At the GGA-PBEsol level, Sc4InN5 [R-3m] (-1.5% biaxial strain in the (0001) plane) shows a strain along the (0001) plane normal of 0.754 %.
According to PW91, MgCdMnO3 [P3m1] has a calculated energy band gap of 0.00 eV.
According to HSE06@PBE, PbSnAs2 [R3m] (remark: doubtful: the step to a band edge, which was taken from another method's bands, may not hold here) has a calculated E_g^dir of 0.789 eV.
At the SevenNet-0 (machine-learned potential) level, VGe3 [Pm-3n] shows a formation enthalpy of 0.11 eV/atom.
At the PBE0 level, SiGe [P3m1] (at 2 GPa) shows a calculated E_g^dir of 2.273 eV.
Experiment gives unstrained ZnSe (P63mc) a volume of 22.39 Å³/atom (diffraction). According to Stillinger-Weber (force field), hexagonal ZnSe (-1.5% (0001) biaxial strain) has an average volume per atom of 22.4 Å³/atom.
At the PET-OMat-S (machine-learned potential) level, IrPt2NiSi4 [Pm] (remark: without LO-TO splitting) shows a highest-frequency Γ mode without LO–TO splitting of 446 cm-1.
At the GGA-PBE level, Sc7InN8 [C2/m] (+1% (010) biaxial strain) shows a hole conductivity effective mass (directional harmonic mean) of 0.389 m0, a strain energy of 3.130 meV per atom and an average in-plane stress (σ_xx + σ_yy)/2 (tensile > 0) of 4.233 GPa.
At the r²SCAN+rVV10 level, WMoO6 [Pmn21] (+2% (010) biaxial strain) shows a hole conductivity effective mass (directional harmonic mean) of 1.899 m0, a strain energy of 8.665 meV per atom and an average in-plane stress (σ_xx + σ_yy)/2 (tensile > 0) of 5.547 GPa.
According to rev-vdW-DF2, InGaAl2N4 [P-42m] has an average volume per atom of 12.1 Å³/atom.
At the DFT-LDA level, NdZnSbO [P4/nmm] (+0.75% (001) biaxial strain) shows a magnetic moment of 0.77 μB per atom.
At the GGA-PBE level, Ca2TlTaO6 [P4/mmm] shows a lowest zone-center optical phonon frequency (negative if imaginary) of -218.9 cm-1.
Experimentally, GaF3 (R-3c) has a volume of 11.77 Å³/atom (293 K, diffraction). At the CHGNet 0.3.0 (machine-learned potential) level, alpha-GaF3 shows an average volume per atom of 12.6 Å³/atom.
According to PBE0@PBE, cubic K2TeBr6 has a calculated E_g^dir of 3.534 eV.
According to GGA-PBEsol, Ti3SiSe8 [C2/m] has a shortest bond length from Ti to its first coordination sphere of 2.470 Å and a d_max from Ti to its first coordination shell of 2.574 Å.
According to MACE-MPA-0 (machine-learned potential), Ca2Mg4AsBi3 [Cm] (remark: without LO-TO splitting) has a highest-frequency Γ mode without LO–TO splitting of 256 cm-1.
According to GGA-PBE, Ba2SrTi3O9 [Pmm2] has a lowest zone-center optical phonon frequency (negative if imaginary) of -104.9 cm-1.
At the vdW-DF2 level, cubic BaZrO3 [Pm-3m] (+2.4% uniaxial strain along [111]) shows a strain energy of 5.878 meV per atom and a uniaxial stress (+ tensile, − compressive) of 4.867 GPa.
According to PET-MAD-S 1.6 (machine-learned potential), SnSi5 [P3m1] (+1.2% shear strain between [0001] and [11-20]) has a lowest zone-center optical phonon frequency (negative if imaginary) of 69.17 cm-1.
At the PBE0 level, GeZr3O8 [Pmmm] shows a calculated energy band gap of 3.26 eV.
According to HSE06@PBE, a sheet of WMo2S6 (+2.4% biaxial strain in its plane) has an ionization potential of 5.95 eV.
At the DFT-LDA level, PdPtCo2O4 [C2/m] (+2% biaxial strain in (010), no Poisson relaxation) shows a DOS within ~0.2 eV of E_F of 0.208 states/eV per atom and an average in-plane stress (σ_xx + σ_yy)/2 (tensile > 0) of 12.96 GPa.
According to r²SCAN, fluorite-type Al2Cu (remark: doubtful: it includes the strain energy of another functional's geometry) has an E − E(I4/mcm) of -49.89 meV per atom.
According to rVV10, PtCoGeSi [Pm] (at a pressure of 7.5 GPa) has a DOS within ~0.2 eV of E_F of 0.238 states/eV per atom.
According to GGA-PBEsol, MnAl2Te4 [Fmm2] (-2.4% (001) biaxial strain) has an average volume per atom of 29.4 Å³/atom.
At the MACE-MPA-0 (machine-learned potential) level, BAl3Sb2As2 [Amm2] shows an average volume per atom of 23.5 Å³/atom.
According to MACE-MPA-0 (machine-learned potential), KBiTi2O6 [I-42m] has an average volume per atom of 12.0 Å³/atom.
At the r²SCAN level, Pb2HfZrO6 [P4mm] (+0.8% (110) biaxial strain) shows a unit cell dimension a of 5.843 Å, a c of 4.260 Å, a density of 8.908 g/cm^3, an avg. NN distance r_NN of 2.133 Å, a shortest bond length from Hf to its first coordination sphere of 1.976 Å and a d_max from Hf to its first coordination shell of 2.284 Å.
At the MACE-MPA-0 (machine-learned potential) level, Pb2ZrTiO6 [P4/mmm] shows an average volume per atom of 13.8 Å³/atom.
According to SevenNet-l3i5 (machine-learned potential), Co5Cu3 [P-6m2] (+2.4% biaxial strain in the (0001) plane) has a strain energy of 13.21 meV per atom and an average in-plane stress (σ_xx + σ_yy)/2 (tensile > 0) of 7.713 GPa.
At the SevenNet-l3i5 (machine-learned potential) level, TiMo3N4 [P2/m] shows a K_0 of 308 GPa.
Measurements on Co (Fm-3m) find a volume of 11.13 Å³/atom (diffraction). According to RPBE, face-centered cubic Co (FM state) has an average volume per atom of 11.3 Å³/atom.